At the r2SCAN level, Mo (molybdenum) (uniaxial strain ∥ [111]: +3%) shows an electronic DOS in a window of about ±0.2 eV centered on the Fermi energy of 0.567 states/eV per atom, a mean Fermi speed of 8.402 10⁵ m/s, a Drude plasma energy ħω_p averaged over directions of 8.542 eV, an in-plane Drude plasma frequency of 8.515 eV, a bare c-axis plasma frequency ω<sub>p</sub>,c of 8.597 eV and a ρ<sub>0λ</sub> averaged over transport directions of 6.337 10⁻¹⁶ Ω m². In experiments on Mo (Im-3m), the product of resistivity and mean free path is 6.2 10⁻¹⁶ Ω m² (film, 295 K, by Fuchs' model, Fuchs-Sondheimer fit of resistivity against thickness). In experiments on unstrained Mo (Im-3m), the plasma energy is 7.46 eV (by Drude fit to optical constants), the plasma energy is 7.46 eV (Drude fit by eye to infrared optical constants) and the plasma energy is 7.5 eV.

At the r2SCAN level, B2 nickel monoaluminide (space group Pm-3m, No. 221) shows an electronic DOS in a window of about ±0.2 eV centered on the Fermi energy of 0.400 states/eV per atom and a mean Fermi speed of 7.224 10⁵ m/s.

According to HSE06@PBE, Li2ZrN2 (space group P-3m1) (+2% uniaxial strain along [11-20]) has a theoretical band-gap energy of 2.9 eV.

According to PW91, rhombohedral KScO<sub>2</sub> (space group R-3m, No. 166) has a theoretical smallest direct gap of 4.152 eV.

At the PBEsol level, wurtzite ZnO (space group P63mc) (at 4 GPa) (remark: without LO-TO splitting) shows a maximum zone-center phonon frequency (no LO-TO splitting) of 554 cm-1. As measured, ZnO (P63mc) has a highest zone-centre phonon of 552 cm⁻¹ (the silent B1 mode, at 10 K, by inelastic neutron scattering, on a single crystal).

According to r2SCAN, trigonal TaVN (space group P3m1, No. 156) has a stiffness matrix element C13 of 185.3 GPa, a stiffness matrix element C33 of 450.9 GPa, a stiffness matrix element C44 of 107.2 GPa, a Drude plasma energy ħω_p averaged over directions of 5.258 eV, an in-plane Drude plasma frequency of 5.063 eV and a bare c-axis plasma frequency ω<sub>p</sub>,c of 5.627 eV.

At the PET-MAD-S 1.6+D3(BJ) (machine-learned potential) level, trigonal AlBNP (space group P3m1, No. 156) (uniaxial strain ∥ [1-100]: -1%) shows a volume of 11 Å³ per atom.

According to PBEsol on HSE06 bands with spin–orbit coupling, zinc blende boron monophosphide (+0.75% biaxial strain parallel to (110)) has a 300 K electron mobility averaged over x, y and z of 1461 cm2/V·s, an average electron mobility in the strained plane at 300 K of 1592 cm2/V·s, an out-of-plane electron mobility at 300 K under in-plane strain of 1197 cm2/V·s, an orientation-averaged mobility of holes at 300 K of 2139 cm2/V·s, a mean in-plane hole mobility at 300 K (plane of strain) of 1374 cm2/V·s and a μ<sub>h</sub>,⊥ (⊥ to strained plane, T = 300 K) of 3668 cm2/V·s. Experiment gives unstrained BP (F-43m) an electron mobility of 40 cm²/(V s) (300 K). Experiment gives unstrained BP (sphalerite, F-43m) a hole mobility of 70 cm²/(V s) (300 K, low-temperature form).